DFT results

compound  functional  calculated bandgap [eV]  observed
orthorhombic magnesium silicon nitride  AM05  4.05  band gap 5.6 eV (wurtzite-type superstructure, orthorhombic, powder, X-ray absorption and emission spectroscopy)